LDA+U run on AlN (F-43m) finished: theoretical maximum bandgap in the neighbourhood of the Fermi energy = 3.224 eV, theoretical ε(lowest unoccupied) − ε(highest occupied) = 3.224 eV; vs experimental value: band gap 5.34 eV (zincblende)
DFT (PBEsol) run on tetragonal PbGa19Pd4 (P4/m, No. 83) (remark: doubtful) finished: DOS within ~0.4 eV of EF = 0.262 states/eV per atom
DFT (PBEsol) run on rhombohedral PdCo (R-3m, No. 166) finished: DOS within ~0.2 eV of EF = 1.097 states/eV per atom, average electron speed at the Fermi level = 3.546 10⁵ m/s, spin polarization around the Fermi energy = -74.01 %, maximum local spin moment = 1.882 μ_B; vs experimental value: Co0.5Pd0.5 (alloy, Fm-3m): ordered moment 1.97 μB (for Co, magnetic diffuse neutron scattering)
DFT (PBEsol) run on orthorhombic SnPd(001) surface (Pnma, No. 62), 12.6 Å thick layer finished: DOS within ~0.2 eV of EF = 0.466 states/eV per atom
PBE+D3(BJ) run on WSeTe (P63mc), sheet, 1 layer finished: ⟨dNN⟩ = 2.604 Å, thickness t measured between outermost atomic centres = 3.513 Å, lattice constant a = 3.390 Å
PET-OMat-S (machine-learned potential) run on rhombohedral PbMgSSe (R3m, No. 160), As incorporated on the S sublattice (As_{S}), 1-in-7 replacement finished: substitution energy E_sub = 1.79 eV
DFT (r2SCAN) run on tetragonal Ti2CN(110) surface (P4/mmm, No. 123), 6.4 Å thick layer finished: DOS within ~0.2 eV of EF = 0.294 states/eV per atom
DFT (PBEsol) run on tetragonal Nb2TaK3O9 (P4mm, No. 99), neutral vacant O site (Va_{O}) (site 3 of 6), 30 atoms per supercell (remark: doubtful: the moment doesn't fit the electron count, so bands are partly filled on this k-mesh) finished: theoretical maximum bandgap in the neighbourhood of the Fermi energy = 1.124 eV, theoretical ε(lowest unoccupied) − ε(highest occupied) = 0.000 eV
PBE0@PBE run on cubic thallium monochloride (TlCl) (Fm-3m, No. 225) finished: theoretical minimum direct band gap = 4.033 eV; vs experimental value: TlCl (CsCl structure, Pm-3m): smallest direct gap 3.41 eV (4.2 K, X6+ to X6-)
hybrid DFT (HSE06) run on cubic Fe4MgLiO8 (F-43m, No. 216) (remark: not the ground state; doubtful: the run may have ended in a false, metastable or unconverged electronic or spin state) finished: magnetization M = 0.36 μ_B/atom
SevenNet-l3i5 (machine-learned potential) run on tetragonal Fe2BaP2(101) surface (I4/mmm, No. 139), 7.2 Å thick layer finished: surface formation energy = 1.00 J/m^2
DFT (r2SCAN) run on orthorhombic GeSi3O8 (Cmmm, No. 65), neutral Ge on the Si site (Ge_{Si}) (site 1 of 2), 24 atoms per supercell finished: mean radial displacement of the defect's first coordination shell (positive outward) = 0.065 Å, displacement d_max of the most displaced host atom = 0.080 Å
DFT (PBEsol) run on trigonal MoAlNb(11-20) surface (P3m1, No. 156), 11.3 Å thick layer finished: work function = 4.49 eV
DFT (PBEsol) run on rhombohedral NiPtHf2Ge2(11-20) surface (R3m, No. 160), 4.2 Å thick layer finished: EA = 3.90 eV
rVV10 run on rhombohedral TiMgSnTe4 (R3m, No. 160), two-dimensional structure, 2 layers thick finished: theoretical band gap = 0.00 eV
SCAN run on GeSSe, two-dimensional structure (remark: doubtful) finished: EA = 6.03 eV
DFT-LDA run on β-trisilicon tetranitride(0001) surface, 7.3 Å thick layer finished: EA = 4.19 eV; vs experimental value: Si3N4 (amorphous): electron affinity 2.1 eV
DFT (r2SCAN) run on TiNbO4 (Pnc2), (010) surface, 9.3 Å film finished: EA = 4.55 eV
DFT (PBE) run on trigonal Ge3Si(11-20) surface (P3m1, No. 156), slab thickness 5.9 Å, H-passivated finished: EA = 3.03 eV
DFT (r2SCAN) run on γ-trigermanium tetranitride, Al incorporated on the Ge sublattice (Al_{Ge}) (4-fold site), 1-in-12 replacement finished: total spin moment per cell = 1 μ_B, maximum local spin moment = 0.082 μ_B
DFT (PBE) run on Y2Sc2InN5 (C2/m), (100) surface, 14.4 Å film finished: surface formation energy = 2.59 J/m^2
r²SCAN+rVV10 run on rhombohedral B2CSe (R3m, No. 160) finished: hole effective mass (harmonic mean over directions) = 0.345 m0
DFT (PBE) run on tetragonal MoGeSi(100) surface (I4mm, No. 107), 8.2 Å thick layer finished: ⟨dNN⟩ = 2.599 Å, geometric slab thickness excluding atomic radii = 6.694 Å, separation of the closest pair of atoms = 2.536 Å
MACE-MPA-0 (machine-learned potential) run on FeB-type zirconium monogermanide(100) surface, 10.5 Å thick layer finished: surface formation energy = 1.87 J/m^2